Simulation summary

r2SCAN+rVV10 shifted to the HSE06 gap run on PtP2S6 in C2 finished: calculated excess of the optical onset over the energy gap = 0.25 eV, energy at which direct absorption first reaches 10 per micrometre = 2.30 eV, α_direct at λ = 589 nm = 0.00 per μm, theoretical maximum power conversion efficiency of a 0.5 μm thick solar cell from direct absorption = 16.8 %
r2SCAN meta-GGA run on SrMg5Au2 in Immm finished: Sr-4d N(EF) per eV per Sr atom = 0.91, Au-5d N(EF) per eV per Au atom = 0.044
HSE06 hybrid DFT run on Na3AcS3 in R-3 finished: calculated minimum direct energy gap = 4.00 eV, bandgap calculated with spin–orbit coupling (SOC) = 3.97 eV, calculated smallest direct gap including spin–orbit coupling (SOC) = 3.97 eV
r2SCAN meta-GGA run on ordered Zr0.2Ti0.8Mn in P4/mmm finished: average interband ε₂ between 800 and 2500 nm = 40
r2SCAN meta-GGA run on Cr2OSe in P21/m finished: effective mass of electrons at an angle of 21° to the crystallographic a axis = 0.69 mₑ, electron effective mass me* at 4° to [101] = 1.8 mₑ, me*[010] = 3.3 mₑ
r2SCAN meta-GGA run on Dy2Pd2Pb in P4/mbm finished: mean atomic volume = 22.1 Å³ per atom; vs observed: volume = 21.96 Å³/atom (diffraction)
r2SCAN+rVV10 run on Ta2VS6 in Cm finished: calculated energy band gap = 0.52 eV
r2SCAN meta-GGA run on CaAg2SbS4 in I-4m2 finished: imaginary part of the interband dielectric function at 0.5 eV = 14, imaginary part of the interband dielectric function at 0.75 eV = 4.0, imaginary part of the interband dielectric function at 1 eV = 7.0, imaginary part of the interband dielectric function at 1.25 eV = 13, imaginary part of the interband dielectric function at 1.5 eV = 7.6, imaginary part of the interband dielectric function at 2 eV = 4.6
r2SCAN meta-GGA run on LaGdNi4In2 in Pmm2 finished: site-resolved magnetic moment (Gd) = 7.03 μB
r2SCAN+rVV10 run on NbPt2Se3 in P21/m finished: average interband ε₂ between 800 and 2500 nm = 15
r2SCAN+rVV10 shifted to the HSE06 gap run on K2PbCl2F2 in I4/mmm finished: energy at which direct absorption first reaches 1 per micrometre = 4.37 eV, calculated excess of the optical onset over the energy gap = 0.00 eV, energy at which direct absorption first reaches 10 per micrometre = 4.82 eV, α_direct at λ = 589 nm = 0.00 per μm, theoretical maximum power conversion efficiency of a 0.5 μm thick solar cell from direct absorption = 0.0 %
r2SCAN meta-GGA run on Ni3RhB2 in C2/m finished: resistivity × MFP, worst axis = 15.2 ×10⁻¹⁶ Ω m²
r2SCAN meta-GGA run on Y3Ni8Pd in R3m finished: saturation magnetic polarisation Js = 0.12 T, degree of spin polarisation at the Fermi energy = -48 %
r2SCAN meta-GGA run on VRh6Sb in P4/mmm, 121Sb Mössbauer spectroscopy finished: Sb Mössbauer isomer shift with respect to InSb = 1.93 mm/s, signed quadrupole coupling constant (QCC) of Sb = -2.91 mm/s, electric field gradient Vzz at Sb = 6.65 ×10²¹ V/m², Sb quadrupolar asymmetry parameter ηQ = 0.00
r2SCAN meta-GGA run on Pd12AgAl3 in P4/mmm finished: resistivity × MFP, worst axis = 14.2 ×10⁻¹⁶ Ω m²
r2SCAN+rVV10 run on C26H40FeN2O2 in P-1 finished: electron effective mass me* at 13° from c = 8.8 mₑ, effective mass of electrons at an angle of 9° to the crystallographic a axis = 21 mₑ
r2SCAN meta-GGA run on CaZn2Ga4 in C2/m finished: imaginary part of the interband dielectric function at 0.5 eV = 29, imaginary part of the interband dielectric function at 0.75 eV = 40, imaginary part of the interband dielectric function at 1 eV = 47, imaginary part of the interband dielectric function at 1.25 eV = 47, imaginary part of the interband dielectric function at 1.5 eV = 48, imaginary part of the interband dielectric function at 2 eV = 36
r2SCAN meta-GGA run on La12Co6Au in Im-3 finished: mean atoms-in-molecules (AIM) charge on La = 0.85 e, mean atoms-in-molecules (AIM) charge on Co = -1.31 e, mean atoms-in-molecules (AIM) charge on Au = -1.81 e
r2SCAN+rVV10 run on TlAc2PaS6 in R3 finished: energy above hull (E_hull) = 79 meV per atom, cohesion energy = 5.45 eV/atom, ρ_calc = 5.89 g/cm3, heat of formation with spin-orbit effects included = -1.905 eV/atom
r2SCAN+rVV10 run on KHf2S4 in P2/m finished: real part of the dielectric constant at a wavelength of 633 nm = 4.4, ε″(633 nm) = 0.17
r2SCAN meta-GGA run on ZrCu4Si2 in P42/mnm finished: resistivity × MFP, worst axis = 17.1 ×10⁻¹⁶ Ω m²
r2SCAN meta-GGA run on hcp Re in P63/mmc finished: mean atoms-in-molecules (AIM) charge on Re = 0.00 e
r2SCAN meta-GGA run on MoGaAl4 in P6322 finished: first-neighbor distance r(Ga–Al) = 2.72 Å, first-neighbor distance r(Mo–Al) = 2.72 Å, shortest Al–Al distance = 2.74 Å
r2SCAN shifted to the HSE06 gap run on double perovskite Sr2NdTaO6 finished: n(0) = 1.97, clamped-ion dielectric permittivity ε(∞) = 3.87, refractive index n (λ = 589 nm) = 2.00, Δn(λ → ∞) = 0.013, birefringence at 589 nm = 0.014, Abbe no. = 37